Fe3Ga2Si4 (space group No. 63) by PET-OMat-S (machine-learned potential) → Voigt–Reuss–Hill shear modulus 92.62 GPa, Young's modulus (Voigt–Reuss–Hill average) 234.1 GPa, ν_VRH 0.264, aggregate compressional wave velocity VP 6.862 km s⁻¹, transverse wave speed cT in a polycrystalline solid 3.886 km s⁻¹, Debye temperature from elastic wave velocities 552.7 K
TaCo (space group Cmcm) by MACE-MPA-0 (machine-learned potential) → Voigt–Reuss–Hill shear modulus 67.80 GPa, Young's modulus (Voigt–Reuss–Hill average) 185.2 GPa, ν_VRH 0.366, aggregate compressional wave velocity VP 4.789 km s⁻¹, transverse wave speed cT in a polycrystalline solid 2.202 km s⁻¹, Debye temperature from elastic wave velocities 304.7 K
K4Au4SnGe (space group No. 5) by PET-MAD-S 1.6 (machine-learned potential) → Voigt–Reuss–Hill shear modulus 11.97 GPa, Young's modulus (Voigt–Reuss–Hill average) 31.47 GPa, ν_VRH 0.314, aggregate compressional wave velocity VP 2.565 km s⁻¹, transverse wave speed cT in a polycrystalline solid 1.336 km s⁻¹, Debye temperature from elastic wave velocities 146.4 K
TiO2 (space group Fd-3m) by MACE-MPA-0 (machine-learned potential) → Voigt–Reuss–Hill shear modulus 12.35 GPa, Young's modulus (Voigt–Reuss–Hill average) 35.24 GPa, ν_VRH 0.427, aggregate compressional wave velocity VP 7.382 km s⁻¹, transverse wave speed cT in a polycrystalline solid 2.636 km s⁻¹, Debye temperature from elastic wave velocities 305.4 K [experimental value: TiO2 (P42/mnm): Young's modulus 285.1 GPa (Hill average of measured elastic constants); TiO2 (phase not stated): shear modulus 115 GPa, Debye temperature 760 K (limit as T approaches 0 K); TiO2 (rutile, P42/mnm): Poisson's ratio 0.27 (isotropic average), longitudinal speed of sound 9.21 km/s, transverse speed of sound 5.076 km/s (single crystal, 298 K, Hill average from single-crystal constants, Brillouin scattering)]
LaPtSn2Si (space group No. 107), keeping the LaPtGe2Si lattice by PET-OMat-S (machine-learned potential) → Voigt–Reuss–Hill shear modulus 50.39 GPa, Young's modulus (Voigt–Reuss–Hill average) 138.0 GPa, elastic tensor component C11 241.4 GPa, elastic tensor component C12 113.0 GPa, elastic tensor component C13 162.7 GPa, elastic tensor component C33 238.8 GPa
CsAgO (space group No. 139) by r²SCAN → Voigt–Reuss–Hill shear modulus 9.23 GPa, Young's modulus (Voigt–Reuss–Hill average) 24.64 GPa, elastic tensor component C11 40.83 GPa, elastic tensor component C12 17.50 GPa, elastic tensor component C13 15.00 GPa
ZrTiZnGa (space group I-4m2) by PET-OMat-S (machine-learned potential) → Voigt–Reuss–Hill shear modulus 42.79 GPa, Young's modulus (Voigt–Reuss–Hill average) 113.0 GPa, elastic tensor component C11 157.0 GPa, elastic tensor component C12 66.92 GPa, elastic tensor component C13 89.24 GPa, elastic tensor component C33 140.4 GPa
La2AgAs2O (space group No. 12) by SevenNet-0 (machine-learned potential) (remark: doubtful: it relaxed to a cell whose proportions differ from the given one's by over 8%) → Voigt–Reuss–Hill shear modulus 24.17 GPa, Young's modulus (Voigt–Reuss–Hill average) 64.51 GPa, ν_VRH 0.335, aggregate compressional wave velocity VP 3.844 km s⁻¹, transverse wave speed cT in a polycrystalline solid 1.915 km s⁻¹, Debye temperature from elastic wave velocities 224.4 K
C6Br6 (space group No. 14) by rVV10 → Voigt–Reuss–Hill shear modulus 7.94 GPa, Young's modulus (Voigt–Reuss–Hill average) 20.59 GPa, ν_VRH 0.297
In4Al2P3As3 (space group No. 156) by PET-OMAD-S (machine-learned potential) → Voigt–Reuss–Hill shear modulus 29.50 GPa, Young's modulus (Voigt–Reuss–Hill average) 76.62 GPa, elastic tensor component C11 108.9 GPa, elastic tensor component C12 44.13 GPa, elastic tensor component C13 36.35 GPa, elastic tensor component C33 119.0 GPa
GeSc2HfO6 (space group No. 187) by SevenNet-l3i5 (machine-learned potential) → Voigt–Reuss–Hill shear modulus 30.20 GPa, Young's modulus (Voigt–Reuss–Hill average) 84.44 GPa, elastic tensor component C11 206.6 GPa, elastic tensor component C12 181.6 GPa, elastic tensor component C13 85.78 GPa, elastic tensor component C33 170.3 GPa
Ti2Pd4Ni2B (space group No. 139) by MACE-MPA-0 (machine-learned potential) (remark: doubtful: the cell is unstable against strain in DFT) → Voigt–Reuss–Hill shear modulus 36.68 GPa, Young's modulus (Voigt–Reuss–Hill average) 102.3 GPa, elastic tensor component C11 230.7 GPa, elastic tensor component C12 170.7 GPa, elastic tensor component C13 110.2 GPa, elastic tensor component C33 220.0 GPa
MoAl4 (space group I4/m) by PET-MAD-S 1.6 (machine-learned potential) (remark: doubtful: the cell is unstable against strain in DFT) → Voigt–Reuss–Hill shear modulus 89.61 GPa, Young's modulus (Voigt–Reuss–Hill average) 215.4 GPa, elastic tensor component C11 220.2 GPa, elastic tensor component C12 54.25 GPa, elastic tensor component C13 71.36 GPa, elastic tensor component C33 253.6 GPa
CO2 (space group P42/mnm), started as P42/mnm by LDA → Voigt–Reuss–Hill shear modulus 7.03 GPa, Young's modulus (Voigt–Reuss–Hill average) 18.21 GPa, relative energy vs. the Pbcn polymorph -7.29 meV atom⁻¹, ν_VRH 0.296 [experimental value: CO2 (Pa-3): Poisson's ratio 0.26 (80 K); CO2 (solid, Pa-3): Young's modulus 13.12 GPa (80 K)]
CuHg2GaSe3S (space group No. 8) by PET-OMat-S (machine-learned potential) → Voigt–Reuss–Hill shear modulus 19.93 GPa, Young's modulus (Voigt–Reuss–Hill average) 52.95 GPa, ν_VRH 0.328, aggregate compressional wave velocity VP 3.453 km s⁻¹, transverse wave speed cT in a polycrystalline solid 1.745 km s⁻¹, Debye temperature from elastic wave velocities 197.9 K
Pd4CuAg (space group C2/m) by PET-OMAD-S (machine-learned potential) → Voigt–Reuss–Hill shear modulus 49.55 GPa, Young's modulus (Voigt–Reuss–Hill average) 135.7 GPa, ν_VRH 0.369, aggregate compressional wave velocity VP 4.561 km s⁻¹, transverse wave speed cT in a polycrystalline solid 2.079 km s⁻¹, Debye temperature from elastic wave velocities 286.7 K
ordered Sn0.2Ge0.2Si0.6 (space group No. 12) by MACE-MPA-0 (machine-learned potential) → Voigt–Reuss–Hill shear modulus 33.70 GPa, Young's modulus (Voigt–Reuss–Hill average) 87.45 GPa, ν_VRH 0.298, Vickers hardness (empirical model) 5.088 GPa, aggregate compressional wave velocity VP 5.488 km s⁻¹, transverse wave speed cT in a polycrystalline solid 2.946 km s⁻¹
LiZrIrSn (space group No. 216) by PET-OMat-S (machine-learned potential) → Voigt–Reuss–Hill shear modulus 71.64 GPa, Young's modulus (Voigt–Reuss–Hill average) 183.1 GPa, elastic tensor component C11 199.4 GPa, elastic tensor component C12 106.3 GPa, elastic tensor component C44 95.67 GPa, ν_VRH 0.278
CaSnAs2O8 (space group C2/m) by r²SCAN → Voigt–Reuss–Hill shear modulus 42.39 GPa, Young's modulus (Voigt–Reuss–Hill average) 104.3 GPa, ν_VRH 0.231, aggregate compressional wave velocity VP 5.221 km s⁻¹, transverse wave speed cT in a polycrystalline solid 3.089 km s⁻¹
In5P3Sb2 (space group Imm2) by PET-MAD-S 1.6 (machine-learned potential) → Voigt–Reuss–Hill shear modulus 26.02 GPa, Young's modulus (Voigt–Reuss–Hill average) 67.31 GPa, ν_VRH 0.293, Vickers hardness (empirical model) 3.930 GPa, aggregate compressional wave velocity VP 4.134 km s⁻¹, transverse wave speed cT in a polycrystalline solid 2.236 km s⁻¹
wurtzite-derived Mg2PN3 by PET-MAD-S 1.6 (machine-learned potential) → Voigt–Reuss–Hill shear modulus 90.83 GPa, Young's modulus (Voigt–Reuss–Hill average) 227.5 GPa, ν_VRH 0.252, aggregate compressional wave velocity VP 9.376 km s⁻¹, transverse wave speed cT in a polycrystalline solid 5.396 km s⁻¹, Debye temperature from elastic wave velocities 807.4 K
ScMnGa (space group No. 129) by r²SCAN (remark: doubtful) → Voigt–Reuss–Hill shear modulus 46.24 GPa, Young's modulus (Voigt–Reuss–Hill average) 116.4 GPa, elastic tensor component C11 112.2 GPa, elastic tensor component C12 86.95 GPa, elastic tensor component C13 38.41 GPa, elastic tensor component C33 171.3 GPa
Y2Pt4PbGa (space group No. 162) by SevenNet-l3i5 (machine-learned potential) → Voigt–Reuss–Hill shear modulus 32.31 GPa, Young's modulus (Voigt–Reuss–Hill average) 88.48 GPa, largest normal-mode wavenumber at the simulation cell's Brillouin-zone center 183.0 cm^-1, E − E(P-3m1 ordering) -6.496 meV atom⁻¹, ν_VRH 0.369, aggregate compressional wave velocity VP 3.516 km s⁻¹
Ga4P3N (space group No. 221), keeping the Ga4As3N lattice by PET-OMat-S (machine-learned potential) → Voigt–Reuss–Hill shear modulus 32.15 GPa, Young's modulus (Voigt–Reuss–Hill average) 79.18 GPa, elastic tensor component C11 89.70 GPa, elastic tensor component C12 28.87 GPa, elastic tensor component C44 33.36 GPa, ν_VRH 0.232